Simulation summary

Calculations on a (11-20)-oriented surface of rhombohedral TiSiC2 (#160) (4.8 Å thick film) with HSE06 hybrid DFT yield a theoretical smallest direct gap of 0.427 eV. Experiment gives bulk K2CsSb (Fm-3m) a band gap of 1.0 eV. With r2SCAN meta-GGA, we obtain for a (110)-oriented surface of cubic K2CsSb (#225) (6.0 Å thick film) a theoretical smallest direct gap of 0.447 eV. Calculations on a (11-20)-oriented surface of rhombohedral ZnMgLi2N2 (#160) (3.5 Å thick film) with r2SCAN+D4 yield a theoretical smallest direct gap of 1.000 eV. Calculations on a (10-11)-oriented surface of rhombohedral HfMgO3 (#148) (13.1 Å thick film) with HSEsol yield a theoretical smallest direct gap of 5.420 eV. Calculations on the (001) surface of MgPb6S7 (C2/m) (9.1 Å film) with LAK yield a theoretical smallest direct gap of 1.853 eV. With GGA-PBEsol, we obtain for a (100)-oriented surface of monoclinic Ga6PAs5 (#5) (17.9 Å thick film) a theoretical smallest direct gap of 0.808 eV. With HSE06 hybrid DFT, we obtain for a (010)-oriented surface of monoclinic AlGa3As2Sb2 (#8) (4.2 Å thick film) a theoretical smallest direct gap of 2.228 eV. Calculations on a (11-20)-oriented surface of hexagonal PbMgSSe (#187) (8.0 Å thick film) with HISS yield a theoretical smallest direct gap of 2.537 eV. Calculations on a (001)-oriented surface of tetragonal CaCs2F4 (#139) (22.1 Å thick film) with r2SCAN+SOC (remark: doubtful) yield a theoretical smallest direct gap of 6.210 eV. Calculations on a 2D slab of orthorhombic LaI3 (#63) (3-layer stack) with rVV10 yield a theoretical smallest direct gap of 1.806 eV. Calculations on K2HgSnSe4 (I-42m) with DFT-LDA yield a theoretical smallest direct gap of 1.440 eV. In the lab, LaBr3 (P63/m) shows a band gap of 5.9 eV. Calculations on hexagonal LaBr3 with sX-LDA yield a theoretical smallest direct gap of 4.284 eV. With HSEsol, we obtain for the (001) surface of Ca2MgO3 (Immm) (14.6 Å film) a theoretical smallest direct gap of 3.234 eV. With HSE06 hybrid DFT, we obtain for a (11-20)-oriented surface of trigonal PbLi2F6 (#162) (5.0 Å thick film) a theoretical smallest direct gap of 4.731 eV. Calculations on monoclinic Cs2HOCl (#11) with r2SCAN meta-GGA yield a theoretical smallest direct gap of 4.370 eV. With GGA-PBEsol, we obtain for a (100)-oriented surface of tetragonal VNbO5 (#129) (16.9 Å thick film) a theoretical smallest direct gap of 1.609 eV. With HSE06 hybrid DFT, we obtain for a (010)-oriented surface of orthorhombic Al3Ga2P3Sb2 (#44) (10.1 Å thick film) a theoretical smallest direct gap of 1.395 eV. With HSE06 hybrid DFT, we obtain for a (110)-oriented surface of orthorhombic In3NP2 (#36) (11.5 Å thick film) a theoretical smallest direct gap of 1.522 eV. With GGA-PBEsol, we obtain for rhombohedral Li2KAs (#166) a theoretical smallest direct gap of 0.433 eV. Calculations on a (001)-oriented surface of monoclinic KICl2 (#15) (13.0 Å thick film) with sX-LDA yield a theoretical smallest direct gap of 3.181 eV. With r2SCAN+D3(BJ), we obtain for a (100)-oriented surface of monoclinic Ga2Ag2SSe3 (#5) (10.9 Å thick film) a theoretical smallest direct gap of 1.798 eV. With r2SCAN meta-GGA, we obtain for a (11-20)-oriented surface of trigonal AgYS2 (#156) (8.0 Å thick film) a theoretical smallest direct gap of 2.697 eV. With r2SCAN meta-GGA, we obtain for a (11-20)-oriented surface of hexagonal KHBr2 (#194) (5.1 Å thick film) a theoretical smallest direct gap of 5.548 eV. With GGA-PBEsol, we obtain for a sheet of CdAt2 (P-3m1) (2 layers) a theoretical smallest direct gap of 1.644 eV.